First-principles data

Experiment gives unstrained PbI2 (P-3m1) a band gap of 2.52 eV (bulk crystal). Calculations on 2H-PbI2 (under biaxial strain of -3.6% in the (0001) plane, other dimensions fixed) with PBEsol+D3(BJ) yield a calculated energy gap of 1.8 eV.
Calculations on Y2TaNbO8 in C2, no. 5 (-1.5% uniaxial deformation along [001]) with MACE-MPA-0 (machine-learned potential) yield a strain energy per atom of 2.061 meV per atom and a σ (uniaxial, tension positive) of -3.456 GPa.
Calculations on wurtzite GaSb in P63mc with DFT-PBE yield a volume per atom of 30 Å^3/atom.
Calculations on NbTi3Si2Ge2 in Pmm2, no. 25 with PET-OMAD-S (machine-learned potential) yield a volume per atom of 15 Å^3/atom.
With DFT-PBEsol, we obtain for Ti8Si5Ge3 in P2/m (+3% biaxial strain in the (001) plane) an electronic DOS in a window of about ±0.4 eV centered on the Fermi energy of 0.593 states/eV per atom, a strain energy per atom of 11.38 meV per atom and a ⟨σ_∥⟩ (tension positive) of 3.710 GPa.
With DFT-r2SCAN, we obtain for TaNbO4 in P21/c (-0.5% biaxial strain in the (010) plane) an electronic DOS in a window of about ±0.4 eV centered on the Fermi energy of 0.383 states/eV per atom, a strain energy per atom of 0.474 meV per atom and a ⟨σ_∥⟩ (tension positive) of -1.397 GPa.
With DFT-PBEsol, we obtain for TaVSe5 in I4mm, no. 107 an electronic DOS in a window of about ±0.2 eV centered on the Fermi energy of 0.660 states/eV per atom and a spin polarisation in the vicinity of the Fermi level of 4.46 %.
Calculations on In4TeSeS2 in P3m1, no. 156 with PBE+D3(BJ) yield an enthalpy of formation of -0.5 eV per atom.
Calculations on MgTiOs2C4 in P4mm, no. 99 with DFT-PBE yield an electronic DOS in a window of about ±0.2 eV centered on the Fermi energy of 0.477 states/eV per atom.
Calculations on rock-salt TaC in Fm-3m (+1.5% uniaxial strain along [111], other dimensions held) with DFT (LDA) yield a N(E_F) of 0.329 states/eV per atom and an average Fermi velocity of 9.333 10⁵ m/s.
Calculations on Pb2ZrSnO6 in P4/mmm, no. 123 with DFT-PBE yield a unit-cell edge length a of 5.859 angstrom, a lattice parameter c of 4.180 angstrom, a volumetric mass density of 8.335 g/cm³ and a mean distance to the closest neighbouring atom of 2.242 angstrom.
Experimentally, TlCl (Pm-3m) has a volume of 29.68 Å³/atom (diffraction). With r2SCAN+rVV10, we obtain for TlCl in Fm-3m, no. 225 a volume per atom of 32 Å^3/atom.
Calculations on ordered Ta0.75Nb0.25Ru in I4/mmm, no. 139 with DFT-PBEsol yield an enthalpy of formation of -0.3 eV per atom.
When S (Fddd) is measured, the bulk modulus is 7.8 GPa (298 K). With DFT-PBE, we obtain for S in P3121 (remark: doubtful: it relaxed to a cell whose proportions differ from the given one's by over 8%) a bulk elastic modulus of 10 GPa.
With PET-OMAD-S (machine-learned potential), we obtain for In5P2As2Sb in R3m, no. 160 a volume per atom of 28 Å^3/atom.
Calculations on Hf2SiN4 in Cc, no. 9 with MS2 (remark: doubtful: it includes the strain energy of another functional's geometry) yield an enthalpy of formation of -1.4 eV per atom.
Calculations on SnGe2SeTe2 in P-3m1, no. 164 with PET-OMat-S (machine-learned potential) yield a G_VRH of 26.42 GPa, a Young's modulus (Voigt–Reuss–Hill average) of 66.46 GPa, an elastic constant C11 of 78.01 GPa, an elastic constant C12 of 21.88 GPa, an elastic constant C13 of 36.12 GPa and an elastic constant C33 of 67.17 GPa.
As measured, FePO4 (Pnma) has an ordered moment of 4.15 μB (for Fe, at 2 K, by neutron diffraction, on a powder). With DFT-r2SCAN, we obtain for alpha-quartz-type FePO4 in P3_121, no. 152 (remark: not the ground state) a highest spin moment of any atom of 4.107 μ_B.
Calculations on HfNb3WC5 in R3m, no. 160 ((0001)-plane biaxial strain: -0.5%) with DFT-PBEsol yield an electronic DOS in a window of about ±0.2 eV centered on the Fermi energy of 0.308 states/eV per atom, a strain energy per atom of 1.108 meV per atom and a ⟨σ_∥⟩ (tension positive) of -3.093 GPa.
Calculations on GdNi2Ge in P6_3/mmc, no. 194 with PBE+U yield a highest spin moment of any atom of 6.940 μ_B.
As measured, Ge3N4 (phase not stated) has a formation enthalpy of -15.1 kcal/mol (298 K). With DFT-PBEsol, we obtain for β-Ge3N4 in P63/m (started as P63) an enthalpy of formation of -0.2 eV per atom.
Calculations on palmierite-type Sr3P2O8 (+2% strain along [11-20], no Poisson relaxation) with DFT-r2SCAN yield a CBM effective mass of 0.45 m_e.
Calculations on ordered Sn0.125Si0.375Ge0.5 in Amm2, no. 38 ((001)-plane biaxial strain: -1%) with CHGNet 0.3.0 (machine-learned potential) yield a volume per atom of 24 Å^3/atom.
With PET-OMat-S (machine-learned potential), we obtain for Mo2CrN3 in Cmc2_1, no. 36 ((001)-plane biaxial strain: -1.2%) a volume per atom of 9 Å^3/atom.